Simulation summary

According to PET-OMAD-S (machine-learned potential), orthorhombic Ge5Si (space group Imm2, No. 44) (ε_biax = +0.75% in the (001) plane) has a strain energy per atom of 0.885 meV atom⁻¹ and a mean biaxial stress (tension positive) of 0.844 GPa. At the GFN1-xTB (tight binding) level, trigonal AlB3N2P2 (space group P3m1, No. 156) shows a volume of 10.8 Å^3/atom. At the DFT (PBEsol) level, TaP (space group P63/mmc) shows a ΔHf of -0.98 eV per atom. According to PET-MAD-S 1.6 (machine-learned potential), trigonal In3NP2 (space group P3m1, No. 156) has a lowest optical phonon frequency at Γ (imaginary shown as negative) of 46.25 cm-1. At the DFT (PBE) level, ZrW3Si2Ge2 (space group Pmm2) shows an electronic density of states near the Fermi level (within about 0.2 eV) of 0.456 states/eV per atom. According to PBE+D3(BJ), Al2NP (space group Amm2) has a volume of 14.2 Å^3/atom. According to PBEsol0, an isolated sheet of ordered Sc2Se0.5S2.5 has a calculated Eg of 2.77 eV. At the SevenNet-l3i5 (machine-learned potential) level, Ag2AlGaSe4 (space group Ama2) shows a ΔHf of -0.47 eV per atom. At the DFT (r2SCAN) level, tetragonal TaNb2N3 (space group I4/mmm, No. 139) shows a unit-cell edge length a of 3.114 Å, a lattice parameter c of 13.32 Å, a D_calc of 10.51 g/cm³ and a mean nearest-neighbor separation of 2.162 Å. At the DFT-LDA level, orthorhombic PdCo3Si8 (space group Cmmm, No. 65) shows an electronic density of states near the Fermi level (within about 0.4 eV) of 0.268 states/eV per atom. In experiments on ZnTiO3 (R-3), the static permittivity is 21 (ceramic, at microwave frequency). At the DFT (PBEsol) level, LN-type ZnTiO3 shows a static dielectric constant κ of 36.9. At the DFT (PBEsol) level, tetragonal LaCu2Si2 (space group I4/mmm, No. 139) shows a volume of 16.7 Å^3/atom. According to rigid-ion Morse (force field), monoclinic ordered Sn0.25Ge0.25Si0.5O2 (space group P2/m, No. 10) (ε_biax = +1.2% in the (001) plane) has a strain energy per atom of 3.879 meV atom⁻¹ and a mean biaxial stress (tension positive) of 5.419 GPa. According to PET-OMAD-S (machine-learned potential), hexagonal Ta5P6 (space group P63/mcm, No. 193) has a Voigt–Reuss–Hill shear modulus of 71.38 GPa, a VRH Young's modulus of 174.8 GPa, an elastic stiffness c11 of 189.4 GPa, an elastic stiffness c12 of 66.11 GPa, an elastic stiffness c13 of 74.00 GPa and an elastic stiffness c33 of 149.6 GPa. As measured, GeS (Pnma) has a bulk modulus of 40.7 GPa (alpha-SnS type). At the r²SCAN+rVV10 level, orthorhombic GeS shows a bulk modulus B of 30 GPa. According to PET-OMat-S (machine-learned potential), rutile TiO2 (space group P42/mnm) (+1.5% biaxial strain in the (001) plane, other dimensions held) has a lowest optical phonon frequency at Γ (imaginary shown as negative) of -164.0 cm-1. According to DFT (PBEsol), orthorhombic CuSn4 (space group Ccce, No. 68) (ε_biax = -1.5% in the (010) plane) has a calculated Eg of 0.00 eV. At the SevenNet-0 (machine-learned potential) level, tetragonal ordered Hf0.5Ti0.5O2 (space group P-421m, No. 113) shows a volume of 11.7 Å^3/atom. Experimentally, YBi2O4Cl (P4/mmm) has a volume of 16.46 Å³/atom (diffraction). According to DFT-LDA, tetragonal YBi2O4Cl (space group P4/mmm, No. 123) has a volume of 16.0 Å^3/atom. At the HSEsol level, a sheet of TiSnF8 (+1% biaxial strain in its plane) shows an electron affinity χ of 6.46 eV. At the PBE+U level, orthorhombic CrMnO4 (space group Cmcm, No. 63) shows a ΔHf of -1.88 eV per atom. According to MACE-MPA-0 (machine-learned potential), tetragonal MgSnO2 (space group P4/mmm, No. 123) has a volume of 13.9 Å^3/atom. According to rev-vdW-DF2, monoclinic NbW2MoS5Te3 (space group Pm, No. 6) (ε_biax = -1% in the (001) plane) has an electronic density of states near the Fermi level (within about 0.4 eV) of 0.384 states/eV per atom, a strain energy per atom of 2.501 meV atom⁻¹ and a mean biaxial stress (tension positive) of -1.836 GPa. According to EAM (force field), tetragonal PdAgCu2 (space group P4/mmm, No. 123) (ε_biax = +1.5% in the (001) plane) has a volume of 14.1 Å^3/atom. At the DFT (PBE) level, monoclinic ordered CoNiSi0.5Ge0.5 (space group Pm, No. 6) shows a ΔHf of -0.34 eV per atom. According to PBE+D3(BJ), tetragonal K4SrSe2F2 (space group P4/mmm, No. 123) has a volume of 36.0 Å^3/atom. According to PET-OMat-S (machine-learned potential), cubic In3BP4 (space group P-43m, No. 215) has a volume of 21.9 Å^3/atom. According to DFT-LDA, Ba3Sn2As4 (space group P21/c) (+2.4% uniaxial strain along [001]) has a distance from Sn to its farthest first-shell neighbor of 2.795 Å and an average strain perpendicular to the loading direction of -0.721 %. According to PET-OMat-S (machine-learned potential), hexagonal TaNbWC3 (space group P-62m, No. 189) has a bulk modulus B of 283 GPa. At the DFT-LDA level, double perovskite Ba2ZnOsO6 (pressurized to 3 GPa) shows a calculated Eg of 0.00 eV. According to DFT-LDA, orthorhombic InB7N8 (space group Cmm2, No. 35) has a calculated Eg of 2.34 eV. According to hybrid DFT (HSE06), MnNiCl4 (space group Cmmm) (+0.75% shear strain between [001] and [010]) has a magnetic moment per atom of 0.50 Bohr magnetons per atom.